Calculated properties

DFT-PBE predicts that AgCuNiSn (#25) has a DOS near E_F (about ±0.2 eV) of 0.408 states/eV per atom. DFT-PBEsol predicts that Bi2CaMg2 (#164) (+3% uniaxial strain along [0001]) has a lowest zone-center optical phonon frequency (negative if imaginary) of 55.74 cm-1. Experiment gives unstrained Sn2V (Fddd) a volume of 20.24 Å³/atom (diffraction). PET-OMAD-S (machine-learned potential) gives Sn2V (#70) (+1.6% uniaxial strain along [010]) a V/N of 19.7 Å³ per atom. Measurements on unstrained OZn (P63mc) find a volume of 11.90 Å³/atom (293 K, diffraction). DFT (LDA) predicts that B1 OZn (-0.5% biaxial strain in the (001) plane) has a V/N of 9.3 Å³ per atom. DFT (LDA) gives hcp Ag (+1.5% biaxial strain in the (11-20) plane) a DOS near E_F (about ±0.2 eV) of 0.292 states/eV per atom and a mean Fermi velocity ⟨v_F⟩ of 13.12 10⁵ m/s. RPBE gives As2BaCuFe (#22) a net spin moment of 0.00 Bohr magnetons per atom. DFT-PBEsol predicts that LaYAl2O6 (P4/mmm) (remark: doubtful) has a hole effective mass (harmonic mean over directions) of 0.771 mₑ. MACE-MPA-0 (machine-learned potential) gives In2STe (#40) a V/N of 31.1 Å³ per atom. Experimentally, CoN (F-43m) has a = 4.297 Å (zincblende). DFT-PBE gives zincblende CoN a unit-cell parameter a of 4.248 Å, a density ρ of 6.321 g/cc, a mean nearest-neighbor separation of 1.839 Å, a smallest first-neighbour distance of cobalt of 1.839 Å and a longest Co–X distance (X = first-shell neighbor) of 1.839 Å. SevenNet-l3i5 (machine-learned potential) gives Al4CuMgO8 (#216) a formation energy per atom of -2.62 eV atom⁻¹. SevenNet-0 (machine-learned potential) gives C2SiZr (#156) a formation energy per atom of -0.12 eV atom⁻¹. DFT-PBEsol predicts that Co8Ge3Si (#25) (on the lattice of Pd8Ge3Si) has a mean nearest-neighbor separation of 2.418 Å and an average distance from the Co site to its first coordination shell of 2.771 Å. DFT-r2SCAN predicts that C14 Laves phase Fe2Ti (#194) (remark: doubtful) has a net spin moment of 1.14 Bohr magnetons per atom. DFT-r2SCAN gives WMo3N4 (P-6m2) a V/N of 10.0 Å³ per atom. DFT-PBEsol predicts that Fe3Mn (#221) (remark: doubtful) has a formation energy per atom of 0.03 eV atom⁻¹. As measured, ZrO2 (Fm-3m) has a volume of 11.34 Å³/atom (diffraction). LAK predicts that cubic ZrO2 (Fm-3m) has a V/N of 11.3 Å³ per atom.